Simulation summary

Zr$_3$AuC (zirconium gold carbide) (Cmcm, No. 63), neutral Zr vacancy defect (15-fold site), 30-atom cell, from the pure elements
functional: PET-MAD-S 1.6 (machine-learned potential)
E$_{form}$: 3.99 eV

Ba$_2$AgGa$_3$ intermetallic (Fmmm, No. 69), Hf replacing Ba (next to 2 Ag and 10 Ga), 1 in 8
functional: HSE06
electronic density of states near the Fermi level (within about 0.4 eV): 0.402 states/eV per atom

TaIrO$_4$ (tantalum iridium oxide) (C2/m, No. 12), (100) surface plane, 17.8 Å film
functional: HSE06
CBM depth below vacuum: 4.85 eV

LaPt3Sb (I4mm), (100) surface, 12.5 Å film
functional: PBEsol
WF: 3.82 eV

Sr$_4$Zn$_3$Ga intermetallic (Pmm2, No. 25), neutral Ga vacancy defect, 32-atom cell
functional: PBEsol
electronic density of states near the Fermi level (within about 0.4 eV): 0.858 states/eV per atom

Ca2AuNi3Ge4 (P-4m2), neutral Au-on-Ni antisite (5-fold site), 30-atom cell, from the pure elements
functional: r2SCAN+rVV10
E$_{form}$: 0.46 eV

TaNb$_4$Cu$_4$Si$_4$ (tantalum niobium copper silicide) (I4/m, No. 87), neutral Nb vacancy defect, 26-atom cell, from the pure elements
functional: r2SCAN+D3(BJ)-ATM
E$_{form}$: 3.90 eV

Ti2V2ZnAlC2 (Imm2)
functional: r2SCAN
electronic density of states near the Fermi level (within about 0.4 eV): 0.481 states/eV per atom
alloy formation enthalpy from the P-6m2 parent compounds V$_4$ZnAlC$_2$ and Ti$_4$ZnAlC$_2$: 0.610 meV per atom

HfSn$_2$GeO$_8$ (Cmmm, No. 65)
functional: vdW-DF3-opt2
directionally averaged hole effective mass (harmonic mean): 1.700 m_e

YCuSi (yttrium copper silicide) (P4/nmm, No. 129), Ga replacing Si, 1 in 8
functional: PBEsol
substitution energy: 0.58 eV

zinc-blende GaN (F-43m)
functional: r2SCAN
cell parameter a: 4.506 Å
measured: a = 4.49 Å

Mo$_3$S$_4$ (molybdenum sulfide) (R-3, No. 148), C replacing S (4-fold site), 1 in 16
functional: HSE06
remark: doubtful: the cell isn't fully relaxed
theoretical HOMO-LUMO gap: 0.157 eV

ScHOSe (P2$_1$/m, No. 11)
functional: HSE06
theoretical bandgap energy: 2.33 eV

InHS (P-1, No. 2), Cl replacing S, 1 in 8
functional: r2SCAN+D4
substitution energy: 0.75 eV

In$_3$Ga$_3$AlAs$_7$ (indium gallium aluminum arsenide) (P1, No. 1), neutral Al on the As site (site 5 of 7), 28-atom cell, from the pure elements
functional: SG4
remark: doubtful: it includes the strain energy of another functional's geometry
E$_{form}$: 2.38 eV

Ta3Mo4Cr (P4/mmm), (110) surface, 8.9 Å film
functional: SevenNet-0 (machine-learned potential)
specific surface energy: 2.51 J m⁻²